{"compound": "InAl7Sb8", "space_group": "#5", "system": "H_i defect", "method": "the study of a defect (r2SCAN+rVV10, against HSE06's band edges)", "mid-gap defect formation energy in the most favourable chemical-potential limit [eV]": 1.55}
{"compound": "CoRu15Si16", "space_group": "#225", "method": "DFT-r2SCAN", "compression modulus [GPa]": 276}
{"compound": "HfZr2TaC2N2", "space_group": "#65", "method": "DFT-r2SCAN", "formation energy from the elements [eV atom⁻¹]": -1.41}
{"compound": "BaHgSe2", "space_group": "#29", "method": "r2SCAN+rVV10", "total magnetic moment per atom [μB/atom]": 0.00}
{"compound": "Hf5Ru8In5", "space_group": "#65", "method": "DFT-r2SCAN", "formation energy from the elements [eV atom⁻¹]": -0.52}
{"compound": "Ni5AlP", "space_group": "P4/mmm", "system": "(101) surface, no spin", "method": "DFT-r2SCAN", "E_surf [J m-2]": 2.00}
{"compound": "zinc cyanamide", "space_group": "#119", "method": "DFT-HSE06", "theoretical minimum direct band gap [eV]": 4.96}
{"compound": "Ag3Si8H8I3", "space_group": "P321", "method": "DFT-r2SCAN", "mean atomic volume [Å3/atom]": 23.4}
{"compound": "BaV10O15", "space_group": "Cmce", "method": "r2SCAN+U", "remark": "the magnetic order is undecided", "maximum local magnetic moment [Bohr magnetons]": 1.75, "magnetization [T]": 0.00, "ferromagnetic stabilization energy relative to the lowest competing magnetic order [meV per magnetic atom]": -58}
{"compound": "RaBi2Te4", "space_group": "#62", "method": "DFT-HSE06", "theoretical minimum direct band gap [eV]": 1.44, "theoretical SOC-corrected band gap [eV]": 0.46}
{"compound": "Ba4Hf3Nb4O15", "space_group": "#123", "method": "DFT-r2SCAN", "total magnetic moment per atom [μB/atom]": 0.00}
{"compound": "ScSe3", "space_group": "#162", "method": "rev-vdW-DF2", "crystal density [g/cm^3]": 3.55, "energy above the convex hull of competing phases [meV per atom]": 224, "total DOS at the Fermi energy [per eV per atom]": 0.04}
{"compound": "Cs2RbPd3In5", "space_group": "#164", "method": "r2SCAN+rVV10", "particle elongation (Gibbs–Wulff construction)": 1, "flatness of the equilibrium crystal habit": 2.9, "surface area fraction of the dominant form on the equilibrium crystal shape [%]": 57, "weighted surface energy of the Wulff shape [J m-2]": 0.28, "energy of formation of a 5 nm nanocrystal [eV atom⁻¹]": -0.249, "sphericity of the equilibrium crystal shape": 0.75}
{"compound": "LiTlBa2Mg4W2O8(PO4)4", "space_group": "C2", "method": "r2SCAN+rVV10", "shear modulus μ [GPa]": 53, "Young's modulus [GPa]": 132}
{"compound": "Mg4ZnSe5", "space_group": "#160", "method": "DFT-HSE06", "theoretical VBM–CBM gap [eV]": 3.05}
{"compound": "calcium indium sulfide", "space_group": "#70", "method": "r2SCAN+rVV10", "mean atomic volume [Å3/atom]": 24.1, "expt.": "CaIn2S4 (Fd-3m): volume 22.33 Å³/atom (diffraction)"}